Computed values

Formula & Symmetry & System & observed & Method & Remark & Largest spin moment on one atom [μB] \\
\hline
B2 VMn & - & Mo-on-Mn substitution, 12.5% Mo doping & - & DFT (PBE) & doubtful & 0.439 \\
RbGdSe$_{2}$ (11-20) surface & R-3m, #166 & slab thickness = 6.3 Å & - & DFT (PBEsol) & - & 6.770 \\
O'3-sodium nickel dioxide (100) surface & C2/m, #12 & slab thickness = 10.0 Å & - & vdW-DF-cx & - & 0.713 \\
LiNbO3-type ScFeO$_{3}$ & - & - & ordered moment 3.71 μB (for Fe, roughly, at 5 K) & r2SCAN+rVV10 & - & 3.984 \\
LiTbPb & F-43m, #216 & - & - & DFT (PBEsol) & - & 5.687 \\
CdSnF$_{6}$ & R-3, #148 & neutral Sn vacancy, biaxial ε$_{∥}$ = +1.2% on (0001), 32 atoms/cell & - & DFT (PBEsol) & - & 0.865 \\
beta-cesium trichlorochromate(II) & - & - & CsCrCl3 (phase not stated): ordered moment 3.2 μB (for Cr, neutron diffraction) & r2SCAN meta-GGA & not the ground state & 3.749 \\
ZnSnSi$_{2}$O$_{7}$ & C2, #5 & Sb-on-Si substitution, 1/6 substitution & - & r2SCAN+rVV10 & - & 0.160 \\